[DFT (PBEsol)] ordered Cd0.5Zn0.5O (space group R3m): mass per unit volume = 6.257 g/cm3, ⟨dNN⟩ = 2.018 Å, length of lattice vector a = 3.366 Å, c = 17.02 Å, ⟨d⟩ from the O site to its 4 NNs = 2.090 Å
[DFT (PBEsol)] ordered Mg0.75Zn0.25Te (space group P-43m): arithmetic mean of the Voigt and Reuss shear moduli = 13.63 GPa, VRH-averaged elastic modulus E = 36.69 GPa, highest zone-center phonon frequency of the computed cell = 273.6 cm⁻¹, ΔE_mix vs. F-43m ZnTe and F-43m MgTe = 13.32 meV per atom, VRH Poisson's ratio = 0.346, longitudinal acoustic velocity (polycrystalline average) = 3.702 km/s
[DFT (PBEsol)] 2H-CSi, -1.5% (10-10) biaxial strain: ΔE vs. the undeformed cell = 8.314 meV per atom, half-trace of the in-plane stress tensor (compression negative) = -8.697 GPa
[TPSS] As4BGa3 (space group P-43m): ΔE_mix vs. F-43m GaAs and F-43m BAs = 112.5 meV per atom
[DFT (PBE)] bcc Na: mean density of states in a window of roughly ±0.4 eV centred on EF = 0.473 states/eV per atom, arithmetic mean of the Voigt and Reuss shear moduli = 2.70 GPa, VRH-averaged elastic modulus E = 7.26 GPa, C11 = 8.67 GPa, C12 = 7.32 GPa, C44 = 6.14 GPa; vs observed: shear modulus 1.7 GPa (295 K, acoustic), Young's modulus 6.8 GPa (bcc), C11 7 GPa (single crystal, 300 K), C12 6.25 GPa (single crystal, 298 K), C44 4.3 GPa (bcc, single crystal)
[r2SCAN+SOC] HgZnTe2 (space group P-4m2) (remark: doubtful: it includes the strain energy of another functional's geometry): enthalpy of formation = -0.37 eV atom⁻¹
[HSE06@PBE] ordered Mg0.5Zn0.5O (space group P4/mmm), -1.2% (001) biaxial strain: computed min. direct gap = 4.660 eV; vs observed: Mg0.5Zn0.5O (alloy, P63mc): band gap 4.5 eV (film)
[DFT (PBEsol)] TiAl3-type InPd3 (space group I4/mmm): mass per unit volume = 11.52 g/cm3, ⟨dNN⟩ = 2.773 Å, length of lattice vector a = 4.083 Å, c = 7.506 Å, ⟨d⟩ from the In site to its 12 NNs = 2.811 Å; vs observed: a = 4.1, c = 7.476 Å